First-principles data

1. CoNi2Cu2 (R-3m): GGA-PBEsol magnetic moment 0.51 μ_B/atom
2. rock-salt neodymium monosulfide, +2.4% uniaxial strain along [001], other dimensions held: SCAN magnetic moment 1.78 μ_B/atom
3. Mg2BiVO6 (Cmcm): PBE+U magnetic moment 0.00 μ_B/atom
4. LaMn2Ge2 (#139), -4.5% biaxial strain in the (001) plane, other dimensions held: GGA-PBE magnetic moment 0.73 μ_B/atom [lab value: unstrained LaMn2Ge2 (I4/mmm): saturation moment per atom 0.624 μB (single crystal, 10 K, SQUID magnetometry)]
5. Ti3Co3Ge2Si (P-62m), -4.5% biaxial strain in the (0001) plane, other dimensions held: GGA-PBEsol magnetic moment 0.00 μ_B/atom
6. Tl4MnO4 (#2): r²SCAN magnetic moment 0.00 μ_B/atom
7. FeNi (#221): r²SCAN magnetic moment 1.91 μ_B/atom [lab value: Fe0.5Ni0.5 (alloy, Fm-3m): saturation moment per atom 1.56 μB (single crystal, 300 K, disordered, volume magnetization)]
8. Mn2ZrTiO6 (R3): RPBE (remark: not the ground state) magnetic moment 1.00 μ_B/atom